Computed values

crystal, symmetry, system, functional, remark, volume [Å³/atom], experimental value
yttrium rhodium hydride (YRhH6), #166, -, GGA-PBEsol, -, 7.9, -
epsilon-Ag3Sn, #59, under biaxial strain of +1% in the (100) plane, HSE06 hybrid DFT, -, 19.3, unstrained Ag3Sn (Pmmn): volume = 18.49 Å³/atom (diffraction)
intermetallic MgHf2Ni4Al, #149, -, r2SCAN meta-GGA, -, 14.5, -
wurtzite HgS, #186, -, AM05, -, 26.0, HgS (F-43m): volume = 25.05 Å³/atom (diffraction)
intermetallic VPd4Au3, #69, under biaxial strain of -2% in the (001) plane, r2SCAN meta-GGA, -, 15.6, -
lithium samarium palladium phosphide (LiSmPd2P2), #164, uniaxial strain ∥ [1-100]: -1.2%, CHGNet 0.3.0 (machine-learned potential), -, 16.8, -
LaYScGaC, #47, under biaxial strain of -0.8% in the (001) plane, GGA-PBEsol, -, 21.8, -
sodium nickel chloride (Na2NiCl5), #107, -, MACE-MPA-0 (machine-learned potential), doubtful: it relaxed to a cell whose proportions differ from the given one's by over 8%, 29.9, -
intermetallic W3Ru3AgAl, #25, -, r2SCAN+SOC, -, 15.0, -
intermetallic IrCo4, #12, uniaxial strain ∥ [100]: -0.8%, GGA-PBEsol, -, 11.1, -
AgCdInSe3, P1, Cm order with 71% unlike pairs, GGA-PBEsol, -, 27.7, -
cesium tin bromide (CsSnBr3), #127, under biaxial strain of +1.5% in the (001) plane, GGA-PBEsol, -, 38.7, -